palmierite-type Ba₃V₂O₈ was studied in HSE, where its calculated Eg (direct) equals 5.55 eV. In experiments on it, the band gap is 3.8 eV (powder, diffuse reflectance).
LiCaTeI [P4/mmm] was studied in r2SCAN+rVV10, where its net spin moment equals 0.00 μB/atom.
Within r2SCAN+rVV10, K3BAs2 [C2/c] is found to have an E_compound − E_competing phases of 22 meV per atom.
Within r2SCAN+rVV10, Cu₃Te₂Se [Pmm2] is found to have a smallest eigenvalue of the plasma frequency tensor of 1.02 eV, an integrated solar absorptance A_sol of an optically flat surface of 51 %, a LSPR quality factor −ε′/ε″ (λ = 633 nm) of 0.56, a reflectivity R(λ = 633 nm) of 46 %, a visible light transmission (VLT) at 10 nm film thickness of 71 % and a reflectivity difference ΔR between polarisations at λ = 633 nm of 53 points.
Th₂Cu [I4/mcm] was studied in r2SCAN+rVV10, where its formation energy from the elements equals -0.07 eV atom⁻¹.
LiFeSe₂ [I4̄2d] was studied in r2SCAN+rVV10, where its formation energy from the elements equals -0.76 eV atom⁻¹.
Within r²SCAN, LaRhAs [I41md] is found to have a r2SCAN electron-phonon resistivity at 300 K in the lowest-resistivity direction of 73.29 μΩ-cm.
Within r2SCAN, from the optical spectrum, BaPdP [P6₃/mmc] is found to have a plasma frequency of the Drude term of 4.42 eV.
NaMnP [P4/nmm] was studied in r²SCAN, where its hole effective mass in the heaviest direction equals 19.2 mₑ, its vertical energy spacing from the valence band edge to the next band below equals 0.00 eV, its smallest splitting between the lowest and next conduction bands near the conduction band minimum equals 0.00 eV and its closest approach in energy of the top valence band to the next lower band around the VBM equals 0.00 eV.
Within r²SCAN, Ba₃YbB₈S₁₆ [P422] is found to have a formation energy from the elements of -1.09 eV atom⁻¹.
CsPCl₆ [R3̄m] was studied in r2SCAN+rVV10, where its atomic volume equals 27.1 Å³ per atom.
KZr₃AsS₄ [Pmma] (wavelength: 633, thickness: 10) was studied in r2SCAN+rVV10, where its smallest eigenvalue of the plasma frequency tensor equals 0.07 eV, its plasma frequency anisotropy ωp,mid/ωp,max along the principal axes equals 0.96, its reflectivity R(λ = 633 nm) equals 20 %, its LSPR quality factor −ε′/ε″ (λ = 633 nm) equals 0.00, its CIELAB lightness equals 55 and its CIELAB red–green component equals -4.